When the vanadium oxide V$_{6}$O$_{13}$ (C2/m) is calculated with B3LYP, Reuss's bound, as under hydrostatic pressure, the bulk modulus is 148 GPa.

We ran r2SCANh on hexagonal B$_{2}$Re and found that its Debye temperature is 764 K. In experiments on it, the Debye temperature is 738 K (polycrystal, 300 K, from elastic constants, resonant ultrasound spectroscopy).

When cubic CoSe2 (Pa-3) is calculated with MS2, the volume is 16.7 Å³ per atom. Experiment gives it a volume of 16.76 Å³/atom (diffraction).

We ran HSE06+D3 on the iron bromide FeBr$_{2}$ (P$\bar{3}$m1) (remark: D3 may have made this false; in its own antiferromagnetic order) and found that its magnetic moment is 0.00 μB per atom. Measurements on FeBr2 (P-3m1) find a saturation moment per atom of 1.416 μB (in a saturating field, 4.2 K, magnetization above the metamagnetic transition at 3.15 T).

We ran vdW-DF2 on the Fe-Al compound FeAl (Pm$\bar{3}$m) and found that its volume is 12.3 Å³ per atom. As measured, it has a volume of 12.32 Å³/atom (diffraction).

When the holmium nickel antimonide HoNiSb (F$\bar{4}$3m) is calculated with HSE06+D3, the formation energy is -1.17 eV per atom.

We ran QSGW on chalcopyrite As$_{2}$GeZn (I$\bar{4}$2d) (geometry optimized with r2SCAN) and found that its calculated least direct gap is 1.29 eV. As measured, it has a band gap of 1.16 eV (chalcopyrite).

We ran r2SCAN+D4 on NdPt2 (Fd-3m) and found that its lattice constant a is 7.735 Å. Experiment gives it a = 7.694 Å (C15 Cu2Mg type).

When the potassium lutetium tungsten oxide KLuW$_{2}$O$_{8}$ (C2/c) is calculated with r2SCANh, the calculated band gap is 4.90 eV.

We ran r2SCAN+rVV10 on face-centered cubic Pd and found that its longitudinal speed of sound is 4.83 km/s, its transverse speed of sound is 2.28 km/s and its Debye temperature is 309 K. In experiments on it, the longitudinal speed of sound is 4.64 km/s (cubic, 0 K), the transverse speed of sound is 1900 m/s (fcc) and the Debye temperature is 275 K.

When the palladium selenide PdSe (P4$_{2}$/mbc) is calculated with GGA-PBE, the lattice constant a is 11.770 Å and the lattice constant c is 7.118 Å. Experiment gives it a = 11.565, c = 6.998 Å.

When the tin fluoride SnF$_{4}$ (I4/mmm) is calculated with rev-vdW-DF2, the volume is 13.5 Å³ per atom. Measurements on it find a volume of 13.01 Å³/atom (diffraction).

When green phase BaCuHo$_{2}$O$_{5}$ is calculated with r2SCAN+D3, the formation energy is -3.08 eV per atom.

We ran HSEsol on titanite-type CaSi2O5 (C2/c) and found that its elastic constant C33 is 389 GPa, its elastic constant C44 is 33.1 GPa and its elastic constant C66 is 100 GPa.

We ran B3LYP on the strontium tin selenide SrSn$_{2}$Se$_{4}$ (Fdd2) (using the r2SCAN-rVV10 relaxed structure) (remark: it relaxed far from the starting structure) and found that its calculated least direct gap is 2.34 eV.

When NbSe3 (P21/m) is calculated with PBE+D3, the volume is 20.9 Å³ per atom. In experiments on it, the volume is 21.30 Å³/atom (diffraction).